Calculated properties

We ran DFT (r2SCAN) on the As2Ni4Zr(110) surface in No. 136 and found that its surface energy is 1.63 J/m².

We ran hybrid DFT (HSE06) on BiIn3Te2 in I4/mmm and found that its calculated band gap is 0.00 eV.

When HfMo3O48TaY23 in No. 1 is calculated with DFT (r2SCAN), the density is 5.65 g/cm³, the energy above competing phases is 8 meV/atom and the cohesive energy is 7.06 eV/atom.

When N2RbV in No. 122 is calculated with hybrid DFT (HSE06), the calculated least direct gap is 1.54 eV.

When CsS2Sb in No. 15 is calculated with r²SCAN+rVV10, the net magnetic moment is 0.00 μB per atom.

When ordered Mg0.8Cd0.2O in No. 12 is calculated with HSE06 with spin-orbit coupling where it matters, at 300 K, the density-of-states mass of the electrons in HSE06 is 0.34 mₑ.

When the LuSi2Th(110) surface in No. 15 is calculated with DFT (r2SCAN), the surface energy is 1.13 J/m².

When La4Hf3O12 in P21/c is calculated with a learned potential, on a structure that the potential relaxed and DFT didn't, the volume by a learned potential, on a structure that it relaxed and DFT didn't is 14.52 Å³ per atom, the formation energy by a learned potential, on a structure that it relaxed and DFT didn't is -3.802 eV per atom and the energy above rivals by a learned potential, on a structure that it relaxed and DFT didn't is 115 meV per atom.

We ran r²SCAN+rVV10 on Se3Ta in No. 11 and found that its volume is 21.8 Å³ per atom.

We ran hybrid DFT (HSE06) on AlCaLiSbSe2Sr in No. 166 and found that its calculated band gap is 1.42 eV.

We ran DFT (r2SCAN) on the GaInO6Te(30-32) surface in No. 150 and found that its surface energy is 1.42 J/m².

We ran DFT (r2SCAN) on AuC2V3 in No. 194 and found that its volume is 11.3 Å³ per atom.

We ran hybrid DFT (HSE06) on CaZrO3 in R3c and found that its calculated band gap is 6.09 eV.

We ran DFT (r2SCAN) on the Tm(331) surface in No. 225 and found that its work function is 3.15 eV. In the lab, Tm (P63/mmc) shows a work function of 3.1 eV (polycrystal, experimental value quoted from Rare Earth Metals and Alloys).

When the H interstitial (H_i) in tellurantimony (Sb2Te3) is calculated with r²SCAN+rVV10, against HSE06's band edges, the defect's deepest level, from the nearer band edge is 0.11 eV, the defect's donor level, below the conduction-band bottom is 0.11 eV, the defect's acceptor level, above the valence-band top is 0.32 eV and the formation energy of interstitial H⁺ at the valence-band top is 1.52 eV.

When AlCuSe4Zn2 in No. 121 is calculated with hybrid DFT (HSE06), the calculated least direct gap is 2.25 eV.

When KNb3Pb3Sn2Ti6 in No. 107 is calculated with r²SCAN+rVV10 (remark: the magnetic order is undecided), the largest atomic moment is 1.07 μB, the magnetisation is 0.05 T, the size of the spin polarisation at Fermi level is 20 % and the lead of parallel spins over the best other order is -1 meV per magnetic atom.

When NbP in No. 187 is calculated with RPA on RPBE's orbitals, for r²SCAN's lowest face, the surface energy by the RPA is 2.45 J/m².

We ran revTPSS on NaSrPd4Si4 in P4/mmm and found that its density is 6.17 g/cm³ and its states at Fermi level is 0.44 per eV per atom.

When Na2O7P2Zn in No. 136 is calculated with hybrid DFT (HSE06), the calculated band gap is 6.11 eV.

We ran DFT (r2SCAN) on the (10-11) surface of Ni2BiTe in P-6m2 (slab: large) and found that its adsorption energy of F by r2SCAN is 0.33 eV.

We ran hybrid DFT (HSE06) on Pb3LaMo4O15N in P1 and found that its calculated band gap with spin-orbit coupling is 3.19 eV.

When Ni5Sn12 in P4/mmm is calculated with DFT (r2SCAN), the shear modulus is 35 GPa and the Young's modulus is 92 GPa.

When Bi12AuGa11O48 in C2/m is calculated with hybrid DFT (HSE06), the formation energy is -1.08 eV per atom.